Simulation summary

1. orthorhombic GaZnNO in Pca21, As substituting for N (As_N), substitution level 1/8: HSE06 computed largest eigenvalue gap in the neighborhood of the Fermi level 2.087 eV, computed ε(lowest unoccupied) − ε(highest occupied) 2.087 eV
2. K₂HfH₆ in P6̄2m, substitutional Rb impurity at the K site, substituted fraction x = 1/12: DD-r2SCANH computed largest eigenvalue gap in the neighborhood of the Fermi level 6.144 eV, computed ε(lowest unoccupied) − ε(highest occupied) 6.144 eV
3. monoclinic HgCd2SeTe2 in Cm, Bi substituting for Se (Bi_Se), substitution level 1/6: HSE06 computed largest eigenvalue gap in the neighborhood of the Fermi level 0.393 eV, computed ε(lowest unoccupied) − ε(highest occupied) 0.000 eV
4. alpha-CaF2, Ni substituting for Ca (Ni_Ca), substitution level 1/8: r²SCAN (remark: doubtful: the run may have ended in a false, metastable or unconverged electronic or spin state) computed largest eigenvalue gap in the neighborhood of the Fermi level 3.751 eV, computed ε(lowest unoccupied) − ε(highest occupied) 0.000 eV; vs experiment: undoped CaF2 (fluorite, Fm-3m): band gap 12.0 eV
5. monoclinic Pt2Hf3Se10 in C2/m, I substituting for Se (I_Se) (site 5 of 5), with 5% iodine: HSE06+D3(BJ) (remark: doubtful: the cells may differ in a second way, such as a distortion that only some of them made, so their differences needn't come from the stated change) computed largest eigenvalue gap in the neighborhood of the Fermi level 0.402 eV
6. Sc3Cd2InO8 in Cm: r²SCAN computed largest eigenvalue gap in the neighborhood of the Fermi level 2.258 eV, computed ε(lowest unoccupied) − ε(highest occupied) 2.258 eV
7. Ga5InTe3Se3, neutral Se antisite on the Te site (Se_Te) (site 1 of 3) in a sheet, periodic cell with 36 atoms: HSE06 computed largest eigenvalue gap in the neighborhood of the Fermi level 2.441 eV, computed ε(lowest unoccupied) − ε(highest occupied) 2.441 eV
8. orthorhombic MgGeN2, P substituting for N (P_N) (site 2 of 2), substitution level 1/16: MS2 computed largest eigenvalue gap in the neighborhood of the Fermi level 2.509 eV, computed ε(lowest unoccupied) − ε(highest occupied) 2.509 eV; vs experiment: MgGeN2 (Pna21): band gap 4.28 eV (film, optical transmittance)
9. monoclinic SiO2 in C2/c, Te substituting for Si (Te_Si) (site 1 of 2), substitution level 1/12: r2SCANh computed largest eigenvalue gap in the neighborhood of the Fermi level 5.109 eV, computed ε(lowest unoccupied) − ε(highest occupied) 5.109 eV; vs experiment: undoped SiO2 (quartz, P3121): band gap 9.0 eV (approximate)
10. 2H-WSe2, Ge substituting for W (Ge_W), substitution level 1/18: HSE06+D3(BJ) (remark: doubtful) computed largest eigenvalue gap in the neighborhood of the Fermi level 0.455 eV; vs experiment: undoped WSe2 (2H, P63/mmc): band gap 1.3 eV (time-resolved ARPES)
11. orthorhombic B3Si in Imma, Co substituting for B (Co_B) (site 4 of 4), substitution level 1/48: HSE06 computed largest eigenvalue gap in the neighborhood of the Fermi level 1.705 eV, computed ε(lowest unoccupied) − ε(highest occupied) 1.705 eV; vs experiment: undoped B3Si (Imma): band gap 2.0 eV (diffuse reflectance)
12. β-MgMoO4 in C2/m, Ta substituting for Mo (site 2 of 2), 1 in 4: DD-RSH-CAM (remark: doubtful) computed largest eigenvalue gap in the neighborhood of the Fermi level 3.563 eV; vs experiment: MgMoO4 (C2/m): optical gap 4.97 eV (the energy at which the edge's Urbach tails converge, from 100 to 500 K, by optical absorption, on a single crystal)
13. triclinic Ti2HfO6 in P1, neutral O vacancy defect (Vac_O) (site 3 of 6), periodic cell with 36 atoms: PBEsol0 computed largest eigenvalue gap in the neighborhood of the Fermi level 2.621 eV, computed ε(lowest unoccupied) − ε(highest occupied) 2.266 eV, total magnetization of the cell 2 μB, largest local spin magnetic moment μ_spin 0.697 μB
14. triclinic LiGeSe2 in P-1, Al substituting for Ge (Al_Ge) (site 3 of 3), substitution level 1/6: HSE06 (remark: doubtful: the run may have ended in a false, metastable or unconverged electronic or spin state) computed largest eigenvalue gap in the neighborhood of the Fermi level 2.023 eV; vs experiment: undoped LiGeSe2 (P-1): band gap 2.08 eV (UV-visible-NIR diffuse reflectance)
15. MgInGaO4 in Imma, Zn substituting for In, 1 in 4: optB88-vdW computed largest eigenvalue gap in the neighborhood of the Fermi level 1.998 eV, computed ε(lowest unoccupied) − ε(highest occupied) 0.000 eV
16. HfZrSSe3 in P-3m1, neutral S-on-Se antisite (site 3 of 3), 48-atom cell: r2SCAN+D3(BJ) computed largest eigenvalue gap in the neighborhood of the Fermi level 0.612 eV, computed ε(lowest unoccupied) − ε(highest occupied) 0.612 eV
17. orthorhombic AlGa5P4Sb2 in Pmm2, neutral Ga vacancy defect (Vac_Ga) (site 2 of 3), periodic cell with 48 atoms: HSE06 computed largest eigenvalue gap in the neighborhood of the Fermi level 0.649 eV, computed ε(lowest unoccupied) − ε(highest occupied) 0.000 eV
18. orthorhombic MgSiN2 in Pna21, Sb substituting for Mg, 6.25% Sb: PBEsol (remark: doubtful: the cell isn't fully relaxed) computed largest eigenvalue gap in the neighborhood of the Fermi level 1.096 eV, computed ε(lowest unoccupied) − ε(highest occupied) 0.468 eV; vs experiment: undoped MgSiN2 (Pna21): band gap 5.6 eV (X-ray emission and absorption)
19. baddeleyite TiO2, Sn substituting for Ti (Sn_Ti), substitution level 1/8: HSE06 computed largest eigenvalue gap in the neighborhood of the Fermi level 4.045 eV, computed ε(lowest unoccupied) − ε(highest occupied) 4.045 eV; vs experiment: undoped TiO2 (phase not stated): band gap 3.0 eV (bulk)
20. trigonal Ag3NaK2C6N6 in P-31m, neutral Ag vacancy defect (Vac_Ag), periodic cell with 36 atoms: DD-RSH-CAM computed largest eigenvalue gap in the neighborhood of the Fermi level 2.985 eV, computed ε(lowest unoccupied) − ε(highest occupied) 1.925 eV, total magnetization of the cell 1 μB, largest local spin magnetic moment μ_spin 0.247 μB
21. perovskite TiYO3 in Pnma, Sc substituting for Y (Sc_Y), substitution level 1/8: HSE06 computed largest eigenvalue gap in the neighborhood of the Fermi level 2.889 eV, computed ε(lowest unoccupied) − ε(highest occupied) 2.064 eV, total magnetization of the cell 8 μB, largest local spin magnetic moment μ_spin 0.729 μB; vs experiment: undoped TiYO3 (orthorhombic perovskite, Pnma): band gap 1.0 eV (Mott gap)
22. trigonal GaHgTlF6 in P312: HISS computed largest eigenvalue gap in the neighborhood of the Fermi level 4.868 eV, computed ε(lowest unoccupied) − ε(highest occupied) 4.868 eV, Hill shear modulus 9.64 GPa, VRH Young's modulus 26.29 GPa, elastic modulus C11 69.55 GPa, elastic modulus C12 51.73 GPa
23. orthorhombic MoWS3Se in Imm2: PBE0 computed largest eigenvalue gap in the neighborhood of the Fermi level 1.579 eV, computed ε(lowest unoccupied) − ε(highest occupied) 1.579 eV
24. monoclinic Ti3SrBa2O9 in Cm: GW (G0W0 from PBE) computed largest eigenvalue gap in the neighborhood of the Fermi level 3.700 eV, computed ε(lowest unoccupied) − ε(highest occupied) 3.700 eV